beta-BiI, +0.5% uniaxial strain along [100]; r2SCAN+D3(BJ); longest I–X distance (X = first-shell neighbor) 3.124 Å
LaPt<sub>2</sub>Zn (P6<sub>3</sub>/mmc, No. 194); PBEsol (remark: doubtful: the average over energy may be far from the value at the Fermi level itself, and can even change the other way); density of electronic states g(E) within roughly 0.4 eV on either side of the Fermi level 0.457 states/eV per atom
monoclinic InSe; PBE+D3(BJ); G<sub>H</sub> 18.75 GPa; Young's modulus (Voigt–Reuss–Hill average) 47.37 GPa; ν<sub>VRH</sub> 0.263
Mg<sub>2</sub>PbZrO<sub>6</sub> (Fm-3m, No. 225); PBEsol; calculated lowest direct bandgap 0.693 eV
ZrMoSe<sub>2</sub>Te<sub>2</sub> (P3m1, No. 156); PBE+D3(BJ); density of electronic states g(E) within roughly 0.2 eV on either side of the Fermi level 0.460 states/eV per atom
Ag<sub>2</sub>S (Cmcm, No. 63), started as Cmcm; r2SCAN (remark: doubtful: the k-points may have missed a band edge, or a crossing of bands); calculated electronic band gap 1.58 eV; vs experiment: Ag2S (P21/c): band gap = 1.0 eV (diffuse reflectance spectroscopy)
Ge3Ga2Te6 (R3m), +1% biaxial strain in the (0001) plane; rev-vdW-DF2; lattice parameter a 4.150 Å; c-axis lattice parameter 60.91 Å; theoretical density 6.159 g/cc; mean NN distance 2.831 Å; shortest bond length from Te to its first coordination sphere 2.809 Å; longest Te–X distance (X = first-shell neighbor) 2.989 Å
wurtzite CdTe, +1% biaxial strain in the (0001) plane; PBEsol; strain component in the direction normal to (0001) -0.760 %
KScZr<sub>2</sub>O<sub>6</sub> (Amm2, No. 38); PW91; m<sub>e</sub>* 1.52 m_0
SiGe (P3m1, No. 156); SevenNet-0 (machine-learned potential); volume 21.8 Å^3/atom
Li<sub>2</sub>TaNbO<sub>6</sub> (R3, No. 146), +2.25% biaxial strain in the (11-20) plane, other dimensions held; PBEsol; hole effective mass (harmonic mean over directions) 1.838 m_0; strain energy 8.868 meV per atom; half-trace of the in-plane stress tensor (compression negative) 6.197 GPa
CsSbP<sub>2</sub> (Fd-3m, No. 227); PBE; lattice parameter a 11.50 Å; theoretical density 2.766 g/cc; mean NN distance 3.059 Å
Mg2AsBr (#160), at 4 GPa; HSE06@PBE; calculated electronic band gap 0.96 eV
InGaBi<sub>2</sub> (P-4m2, No. 115); r2SCAN+D3(BJ) (remark: doubtful); density of electronic states g(E) within roughly 0.2 eV on either side of the Fermi level 0.078 states/eV per atom
MoCo<sub>2</sub>Al (Fm-3m, No. 225), -3% uniaxial strain along [001]; r2SCAN; density of electronic states g(E) within roughly 0.2 eV on either side of the Fermi level 0.532 states/eV per atom; average Fermi velocity 3.224 10⁵ m/s; spin polarization around the Fermi energy 91.63 %; maximum local spin moment 1.318 μB
Ti<sub>2</sub>Pt<sub>2</sub>SiGe (P-4m2, No. 115), -0.8% biaxial strain in the (001) plane; PBE; volume 17.4 Å^3/atom